First-principles data

rhombohedral tetraaluminium tricarbide, under uniaxial strain of +2.4% in the [11-20] direction by r2SCAN => strain energy 5.887 meV/atom, σ_uniaxial (tensile > 0) 6.837 GPa
potassium hexafluorotantalate(V) in Fm-3m by PBEsol => atomic volume 23 Å³ per atom
aluminium nitride in Fm-3m, (001) biaxial strain, ε = -1.2% by PET-OMat-S (machine-learned potential) => atomic volume 8 Å³ per atom; vs measured: unstrained AlN (P63mc): volume 10.43 Å³/atom (diffraction)
TaIrAl in Imma by optPBE-vdW => mean density of states in a window of roughly ±0.2 eV centred on EF 0.912 states/eV per atom
NiCo2Cd3 in P4/mmm by PET-OMat-S (machine-learned potential) => atomic volume 15 Å³ per atom
Ba2Bi3 in Immm, +2% biaxial strain in the (001) plane, other dimensions held by PBEsol (remark: without LO-TO splitting) => highest phonon wavenumber at q = 0 (without LO–TO splitting) 100 cm-1
K2PbSnAs2 in P3m1 by LAK => atomic volume 34 Å³ per atom
Cu2ZnI4 in P-42m by GFN1-xTB (tight binding) => hole effective mass (harmonic mean over directions) 1.044 m0, shear modulus (VRH average) 12.41 GPa, VRH Young's modulus 31.89 GPa, C11 34.61 GPa, C12 18.91 GPa
Zr2CO in R-3m, P = 4 GPa by HSE06 => atomic volume 12 Å³ per atom
ordered GaTe0.5Se0.5 in R3m by rev-vdW-DF2 (remark: doubtful: the gap is so narrow that the bands may be inverted) => conduction-band effective mass 0.09 m0
Rb2PdF5 in P4/mmm, P = 2.5 GPa by HSE12s => lowest optical phonon frequency at Γ (imaginary shown as negative) 64.89 cm-1
ordered Sc0.75Ga0.25N in Cmmm, (010) biaxial strain, ε = -0.5% by PBEsol => lowest optical phonon frequency at Γ (imaginary shown as negative) 89.57 cm-1